DFT results

As measured, GaSb (cubic, F-43m) at ambient pressure has a band gap of 0.72 eV (300 K). GW (G₀W₀@PBE) predicts that zinc-blende GaSb (pressurized to 3 GPa) has a calculated E_gap of 1.00 eV.

PBEsol gives zinc-blende MnN [F-43m] (under biaxial strain of -1% in the (110) plane) a calculated E_gap of 0.00 eV.

When Mg2SiO4 (forsterite, Pnma) is measured, the band gap is 8.8 eV (298 K, approximate value). PBE+D3 predicts that orthorhombic Mg2SiO4 [Pbam] has a calculated E_gap of 4.71 eV.

When In0.5Ga0.5N (alloy, wurtzite, P63mc) is measured, the band gap is 1.75 eV (film, 295 K, optical absorption). HSE06@PBE gives trigonal ordered In0.5Ga0.5N [P3m1] (under biaxial strain of +2% in the (0001) plane) a calculated E_gap of 1.28 eV.

r2SCAN0 gives triclinic HfZrSi2O8 [P1] a calculated E_gap of 7.36 eV.

PBE predicts that a nanosheet of Sn4Se4TeS3 (using the Zr4Se4TeS3 cell parameters) has a calculated E_gap of 0.64 eV.

r2SCAN0 gives trigonal ordered Ge0.875Si0.125 [P3m1] (-2.25% [11-20] uniaxial strain) a calculated E_gap of 1.40 eV.

PBE predicts that rhombohedral BaZnSe2 [R-3m] (pressurized to 6 GPa) has a calculated E_gap of 1.19 eV.

When unstrained SnS0.25Se0.75 (alloy, Pnma) is measured, the band gap is 0.94 eV (300 K). LDA predicts that orthorhombic ordered SnS0.25Se0.75 [Pmmm] (using the Cd4SSe3 cell parameters) has a calculated E_gap of 0.00 eV.

HSE06 predicts that cubic SrZrO3 [Pm-3m] has a calculated E_gap of 4.82 eV.

When Se (trigonal) at ambient pressure is measured, the band gap is 1.8 eV (300 K, direct). PBE gives monoclinic Se [C2/m] (pressurized to 4.5 GPa) a calculated E_gap of 0.00 eV.

Experiment gives Mg0.25Zn0.75O (alloy, wurtzite, P63mc) a band gap of 3.8 eV (film, 300 K, optical absorption). LDA gives MgZn3O4 [P3m1] a calculated E_gap of 1.15 eV.

PW91 gives SnGe2STe2 [Cm] (+2% uniaxial strain along [010], other dimensions held) a calculated E_gap of 0.55 eV.

Measurements on KTa0.5Nb0.5O3 (alloy) at ambient pressure find a band gap of 3.6 eV. PBE gives tetragonal K2TaNbO6 [P4/mmm] (pressurized to 5 GPa) a calculated E_gap of 1.62 eV.

LDA gives orthorhombic Zn5S2SeTe2 [C222] a calculated E_gap of 0.74 eV.

revPBE predicts that tetragonal LaCuZr2O6 [P4/mmm] has a calculated E_gap of 0.81 eV.

Experiment gives Mg0.5Zn0.5O (alloy) a band gap of 4.5 eV (film). PBEsol gives tetragonal ordered Mg0.5Zn0.5O [P-4m2] (under biaxial strain of +2.4% in the (001) plane) a calculated E_gap of 1.89 eV.

r²SCAN gives CoNiSi4 [P4/mmm] (-4.5% biaxial strain in the (001) plane) a calculated E_gap of 0.00 eV.

r2SCAN+rVV10 gives orthorhombic PtNiCu2Al4 [Pmmm] (under biaxial strain of -3% in the (001) plane) a calculated E_gap of 0.00 eV.

In experiments on Ga0.75Al0.25N (alloy, P63mc), the band gap is 3.95 eV (film, 106 nm, 300 K, spectroscopic ellipsometry). PBEsol+D3 predicts that trigonal ordered Ga0.75Al0.25N [P3m1] has a calculated E_gap of 2.38 eV.

PBEsol predicts that orthorhombic BaGeO3 [Amm2] (using the BaSiO3 cell parameters) has a calculated E_gap of 2.07 eV.

PBEsol gives orthorhombic ZrGeO4 [Pmma] a calculated E_gap of 2.40 eV.

Experimentally, Ba2BiTaO6 (R-3) has a band gap of 3.2 eV (film, 40 nm, optical absorption). HSE06@PBE predicts that rhombohedral Ba2BiTaO6 [R-3] (+2% [1-100] uniaxial strain) (remark: doubtful: the cells may differ in a second way, such as a distortion that only some of them made, so their differences needn't come from the stated change) has a calculated E_gap of 3.58 eV.

r²SCAN predicts that MgZnIn4N4F4 [F-43m] has a calculated E_gap of 0.00 eV.

Measurements on AlF3 (R-3c) find a band gap of 11.0 eV (approximate value). LDA predicts that α-AlF3 [R-3c] has a calculated E_gap of 8.18 eV.

TASK gives cubic Ba2TiSnO6 [Fm-3m] a calculated E_gap of 3.89 eV.

PBE predicts that orthorhombic YSc2In2N5 [Imm2] (+1% [100] uniaxial strain) has a calculated E_gap of 0.99 eV.

r²SCAN predicts that a nanosheet of As2Se3 (uniaxial strain of +1.2% in the sheet plane, transverse to the shortest primitive vector) has a calculated E_gap of 0.85 eV.

revPBE predicts that tetragonal CaCuSe2 [P4/mmm] has a calculated E_gap of 0.00 eV.

PBE predicts that cubic Li2RhGa [F-43m] (under biaxial strain of +3% in the (001) plane) has a calculated E_gap of 0.00 eV.

In the lab, MoS1.5Se0.5 (alloy, P63/mmc) shows an optical gap of 1.79 eV (1 layer, photoluminescence). optB88-vdW gives monoclinic ordered MoS1.5Se0.5 [P21/m] (+1.5% axial strain along [010] at fixed cross-section) a calculated E_gap of 0.71 eV.

PBE0@PBE gives rhombohedral ordered Sn0.5Si0.5C [R3m] (using the PbSiC2 cell parameters) a calculated E_gap of 2.40 eV.